Sr4As2O (I4/mmm): theory against experiment

### Lattice constant c
| source | value | notes |
|---|---|---|
| DFT-PBEsol | 16.2 Å | calculated |
| DFT-r2SCAN | 16.36 Å | calculated |
| DFT-PBE | 16.45 Å | calculated |
| expt. | 16.364 Å | - |

### Lattice constant a
| source | value | notes |
|---|---|---|
| DFT-PBEsol | 4.817 Å | calculated |
| DFT-PBE | 4.882 Å | calculated |
| DFT-r2SCAN | 4.857 Å | calculated |
| expt. | 4.831 Å | - |